Computed values

* tetragonal Ti₅N₄ in I4/m, No. 87: MACE-MPA-0 (machine-learned potential) mean atomic volume 11 Å³ per atom
* Cr8Ni in I4/mmm: MACE-MPA-0 (machine-learned potential) mean atomic volume 12 Å³ per atom
* In2Ga3As2Bi3 in Imm2: GGA-PBEsol mean atomic volume 30 Å³ per atom
* L12 LaPd3 in Pm-3m: PET-OMAD-S (machine-learned potential) mean atomic volume 18 Å³ per atom [observed: volume 18.98 Å³/atom (diffraction)]
* cubic K₂CaPbI₆ in Fm3̄m, No. 225: HSE mean atomic volume 49 Å³ per atom
* monoclinic W₂Pt₄Ni₃ in C2/m, No. 12: PET-OMat-S (machine-learned potential) mean atomic volume 14 Å³ per atom
* PbGe3Te4 in R3m, at 1 GPa: r²SCAN mean atomic volume 30 Å³ per atom
* rhombohedral NaHgF₃ in R3c, No. 161: vdW-DF3-opt2 mean atomic volume 15 Å³ per atom
* hexagonal Hf₃Zr₃PtSb₂ in P6̄2m, No. 189, -1% biaxial strain in the (0001) plane: MS-B86bl mean atomic volume 21 Å³ per atom
* lacunar spinel Ti₄GaS₈: r²SCAN mean atomic volume 19 Å³ per atom
* triclinic CaZrSiGeO₇ in P1, No. 1, -2.4% biaxial strain in the (001) plane: PET-OMat-S (machine-learned potential) mean atomic volume 13 Å³ per atom
* IrPdGe in P4/nmm, +1% biaxial strain in the (100) plane: GGA-PBEsol mean atomic volume 16 Å³ per atom